Comparing methods with experiment: lattice constant a

UNi4Sn (F-43m). Calculations give 6.945 Å with DFT (PBEsol). Experiment gives 6.984 Å (MgCu4Sn type).

face-centered cubic Co. Calculations give 3.512 Å with r2SCAN meta-GGA, 3.464 Å with DFT (PBEsol), 3.423 Å with DFT-LDA and 3.518 Å with DFT (PBE). Measurements give 3.55 Å (fcc (β), 293 K), 3.545 Å (fcc, bulk) and 3.552 Å (β, fcc, 298 K).

PbSe2 (I4/mcm). Calculations give 6.373 Å with DFT (PBEsol) and 6.477 Å with r2SCAN meta-GGA. In the lab it is 6.427 Å (powder X-ray diffraction).

GdCo2B2C (I4/mmm). Calculations give 3.523 Å with DFT (PBEsol). Measurements give 3.548 Å (LuNi2B2C type) and 3.549 Å (298 K).

Heusler TmAg2In. Calculations give 6.893 Å with DFT (PBEsol). Experiment gives 6.867 Å (diffraction).

Ta9Ni2S6 (P-62m). Calculations give 10.14 Å with r2SCAN meta-GGA. Experiment gives 10.134 Å (experimental cell quoted from Harbrecht and Franzen).

U3Bi4 (I-43d). Calculations give 9.216 Å with DFT (PBEsol). Experiment gives 9.368 Å (Th3P4 type) and 9.35 Å (Th3P4 type).

U2Fe3Si (P63/mmc). Calculations give 5.074 Å with DFT (PBEsol). In the lab it is 5.145 Å (MgZn2 type).

Fe2N (P-31m). Calculations give 4.661 Å with DFT (PBEsol). Measurements give 4.787 Å (diffraction).

K2S (Fm-3m). Calculations give 7.461 Å with DFT (PBE), 7.406 Å with PBE0, 7.415 Å with HSE06 hybrid DFT, 7.409 Å with r2SCAN meta-GGA and 7.188 Å with DFT-LDA. Experiment gives 7.406 Å (cubic), 7.39 Å (fluorite, X-ray diffraction), 7.391 Å (antifluorite) and 7.4 Å (cF12).

ScCr6Ge6 (P6/mmm). Calculations give 5.018 Å with r2SCAN meta-GGA and 5.056 Å with DFT (PBE). Experiment gives 5.102 Å (HfFe6Ge6 type).

Rb2NbCl6 (Fm-3m). Calculations give 9.933 Å with DFT (PBEsol) and 10.07 Å with r2SCAN meta-GGA. In the lab it is 10.074 Å (300 K, powder X-ray diffraction).